First-principles data

triclinic CuFe2O4 (copper(II) ferrite) in P-1, triclinic | r2SCAN+U | max. atomic moment 3.91 μ_B | magnetization 0.00 T | energy of the lowest non-ferromagnetic order relative to the ferromagnetic state -99 meV per magnetic atom; vs measured: CuFe2O4 (inverse spinel): saturation magnetisation 0.17 T
BaZrO2 in Pma2 | DFT-r2SCAN | max. atomic moment 0.98 μ_B | magnetization 0.00 T | spin polarization ratio at the Fermi energy (absolute value) 0.00 % | energy of the lowest non-ferromagnetic order relative to the ferromagnetic state -108 meV per magnetic atom
tetragonal Fe-Ni-Ga compound Fe2NiGa4 in I4/mmm, tetragonal | DFT-r2SCAN | max. atomic moment 2.35 μ_B | magnetization 0.00 T | spin polarization ratio at the Fermi energy (absolute value) 0.00 % | energy of the lowest non-ferromagnetic order relative to the ferromagnetic state -165 meV per magnetic atom
monoclinic Ti2AsF in P21/m, monoclinic | r2SCAN+rVV10 (remark: the magnetic order is undecided) | max. atomic moment 0.55 μ_B | magnetization 0.03 T | spin polarization ratio at the Fermi energy (absolute value) 15 % | energy of the lowest non-ferromagnetic order relative to the ferromagnetic state -1 meV per magnetic atom
trigonal K9Ti9SbTe17 in P3m1, trigonal | DFT-r2SCAN (remark: the magnetic order is undecided) | max. atomic moment 0.93 μ_B | magnetization 0.08 T | spin polarization ratio at the Fermi energy (absolute value) 100 % | energy of the lowest non-ferromagnetic order relative to the ferromagnetic state 0.0 meV per magnetic atom
monoclinic platinum aluminum chromium selenide (PtAlCrSe4) in P2/m, monoclinic | r2SCAN+rVV10 (remark: the magnetic order is undecided) | max. atomic moment 2.98 μ_B | magnetization 0.00 T | spin polarization ratio at the Fermi energy (absolute value) 0.00 % | energy of the lowest non-ferromagnetic order relative to the ferromagnetic state -1 meV per magnetic atom
hexagonal MnP (manganese monophosphide) in P63/mmc, hexagonal | DFT-r2SCAN | max. atomic moment 3.02 μ_B | magnetization 0.00 T | spin polarization ratio at the Fermi energy (absolute value) 0.00 % | energy of the lowest non-ferromagnetic order relative to the ferromagnetic state -36.6 meV per magnetic atom; vs measured: MnP (Pnma): ordered moment 1.3 μB (for Mn), saturation moment per atom 0.6 μB (low-temperature saturation value)
Cs2NiFeO4 in P21 | r2SCAN+U | max. atomic moment 3.63 μ_B | magnetization 0.00 T | energy of the lowest non-ferromagnetic order relative to the ferromagnetic state -357 meV per magnetic atom
monoclinic FeSn(SeO3)2 in P21, monoclinic | r2SCAN+U+rVV10 (remark: the magnetic order is undecided) | max. atomic moment 3.47 μ_B | magnetization 0.00 T | energy of the lowest non-ferromagnetic order relative to the ferromagnetic state 0.0 meV per magnetic atom
trigonal HoMnPS in P3m1, trigonal | r2SCAN+rVV10 (remark: 4f moments left out) | max. atomic moment 3.94 μ_B | magnetization 0.00 T | energy of the lowest non-ferromagnetic order relative to the ferromagnetic state -184 meV per magnetic atom
LiV2Cr2Co2B12 in Immm | DFT-r2SCAN | max. atomic moment 1.63 μ_B | magnetization 0.00 T | spin polarization ratio at the Fermi energy (absolute value) 0.00 % | energy of the lowest non-ferromagnetic order relative to the ferromagnetic state -88 meV per magnetic atom
orthorhombic titanium aluminum arsenide (TiAlAs2) in Cmc21, orthorhombic | r2SCAN+rVV10 | max. atomic moment 0.35 μ_B | magnetization 0.00 T | spin polarization ratio at the Fermi energy (absolute value) 0.00 % | energy of the lowest non-ferromagnetic order relative to the ferromagnetic state -11 meV per magnetic atom
orthorhombic barium tin ruthenium oxide (BaSnRuO5) in Pmma, orthorhombic | DFT-r2SCAN | max. atomic moment 0.90 μ_B | magnetization 0.00 T | energy of the lowest non-ferromagnetic order relative to the ferromagnetic state -156 meV per magnetic atom
cubic Mn-Mo-In compound Mn2MoIn in Fm-3m, cubic | DFT-r2SCAN | max. atomic moment 3.66 μ_B | magnetization 1.01 T | spin polarization ratio at the Fermi energy (absolute value) 40 %
rhombohedral RbBaNiIrO6 in R-3m, rhombohedral | DFT-HSE06 | max. atomic moment 1.76 μ_B | magnetization 0.00 T | energy of the lowest non-ferromagnetic order relative to the ferromagnetic state -4 meV per magnetic atom
triclinic barium silver carbide (Ba2AgC) in P-1, triclinic | DFT-r2SCAN | max. atomic moment 0.02 μ_B | magnetization 0.00 T | spin polarization ratio at the Fermi energy (absolute value) 0.00 %
hexagonal iron cobalt arsenide (FeCoAs) in P-62m, hexagonal | DFT-r2SCAN | max. atomic moment 2.81 μ_B | magnetization 0.00 T | spin polarization ratio at the Fermi energy (absolute value) 0.00 % | energy of the lowest non-ferromagnetic order relative to the ferromagnetic state -7 meV per magnetic atom
hexagonal Nb6Mn6BeSi3As2 in P-6, hexagonal | DFT-r2SCAN | max. atomic moment 3.09 μ_B | magnetization 0.00 T | spin polarization ratio at the Fermi energy (absolute value) 0.00 % | energy of the lowest non-ferromagnetic order relative to the ferromagnetic state -61 meV per magnetic atom
MnFe2Ge2 in Pmma | DFT-r2SCAN | max. atomic moment 3.51 μ_B | magnetization 0.00 T | spin polarization ratio at the Fermi energy (absolute value) 0.00 % | energy of the lowest non-ferromagnetic order relative to the ferromagnetic state -28 meV per magnetic atom
monoclinic manganese iron vanadium fluoride (Mn3FeV2F12) in P2, monoclinic | r2SCAN+U | max. atomic moment 4.26 μ_B | magnetization 0.68 T | energy of the lowest non-ferromagnetic order relative to the ferromagnetic state -10 meV per magnetic atom
Y2Si in P-31m | DFT-r2SCAN (remark: the magnetic order is undecided) | max. atomic moment 0.26 μ_B | magnetization 0.04 T | spin polarization ratio at the Fermi energy (absolute value) 17 % | energy of the lowest non-ferromagnetic order relative to the ferromagnetic state 0.0 meV per magnetic atom
triclinic Fe-Bi compound FeBi in P-1, triclinic | r2SCAN+rVV10 (remark: the magnetic order is undecided) | max. atomic moment 2.84 μ_B | magnetization 0.65 T | spin polarization ratio at the Fermi energy (absolute value) 44 % | energy of the lowest non-ferromagnetic order relative to the ferromagnetic state 0.0 meV per magnetic atom
monoclinic lithium iron oxide (Li3FeO4) in P2/c, monoclinic | r2SCAN+U | max. atomic moment 2.56 μ_B | magnetization 0.00 T | energy of the lowest non-ferromagnetic order relative to the ferromagnetic state -22 meV per magnetic atom
triclinic bismuth indium niobium telluride (BiInNbTe5) in P-1, triclinic | r2SCAN+rVV10 (remark: the magnetic order is undecided) | max. atomic moment 0.66 μ_B | magnetization 0.04 T | spin polarization ratio at the Fermi energy (absolute value) 45 % | energy of the lowest non-ferromagnetic order relative to the ferromagnetic state 0.0 meV per magnetic atom